First-principles data

r2SCAN predicts that Tl3AsSe3 (R3m, no. 160) has a volume of 30.1 Å³ per atom. When it is measured, the volume is 28.50 Å³/atom (diffraction).
PBEsol gives Ga5N2Sb2As (C2) a volume of 19.0 Å³ per atom.
PET-OMat-S (machine-learned potential) predicts that Pb4FeRuTa2O12 (I4/mmm, no. 139) has a volume of 13.2 Å³ per atom.
CHGNet 0.3.0 (machine-learned potential) predicts that NiAs-type CrTe (P6_3/mmc, no. 194) has a volume of 23.2 Å³ per atom. Experiment gives it a volume of 21.31 Å³/atom (diffraction).
revPBE predicts that CoIr3Ga12 (Amm2) has a volume of 18.2 Å³ per atom.
PBEsol predicts that Cd4Mg3HgS4Se4 (P3m1) has a volume of 25.7 Å³ per atom.
GFN1-xTB (tight binding) gives Sn3SiGe8 (P31m, no. 157) a volume of 25.9 Å³ per atom.
MACE-MPA-0 (machine-learned potential) predicts that YAgTe2 (P-42_1m, no. 113) has a volume of 29.9 Å³ per atom.